Simulation summary

K2PtCl6-type Rb₂WCl₆ by LDA => average volume per atom 24.1 Å³ per atom [experiment: volume = 27.42 Å³/atom (293 K, diffraction)]
xenotime yttrium orthophosphate, (110) face, 9.7 Å thick film by PBE0 => ionization potential (IP) 8.90 eV
rhombohedral Bi2Se3 (R-3m), sheet, 3 layers by HSE03 => ionization potential (IP) 5.77 eV
Al₃InPAs₂Sb (Amm2, No. 38), neutral antisite Sb on the P sublattice (Sb_P), 32-atom cell, μi = μi(pure element) by r2SCAN+D4 (remark: doubtful: it includes the strain energy of another functional's geometry) => E_f 1.07 eV
Li-Al compound Li₉Al₄ (P1̄, No. 2), substitutional Ga impurity at the Al site (Ga_Al) (site 1 of 2), substituted fraction x = 1/8 by PBE+D3 => DOS within ~0.4 eV of EF 0.253 states/eV per atom
α-quartz silicon dioxide (P3₂21, No. 154), (0001) face, 5.4 Å thick film by LDA => ionization potential (IP) 8.54 eV [experiment: SiO2 (amorphous): ionisation energy = 9.4 eV]
indium aluminum phosphide (In₄AlP₅) (Cm, No. 8), neutral missing In atom (V_In) (site 1 of 4), 30 atoms per supercell by HSE (remark: doubtful: the moment doesn't fit the electron count, so bands are partly filled on this k-mesh) => calculated widest gap in the density of states around EF 1.132 eV, calculated ε(lowest unoccupied) − ε(highest occupied) 0.000 eV, cell spin magnetic moment 2 Bohr magnetons, largest on-site spin moment 0.319 Bohr magnetons [experiment: Al0.2In0.8P (P63mc): band gap = 1.8 eV (nanostructure, 300 K, broad cathodoluminescence peak assigned to the shell)]
cotunnite (PbCl2) (Pnma), neutral Cl vacancy (4-fold site), 24-atom cell, Cl-rich by GGA-PBEsol => E_f 3.13 eV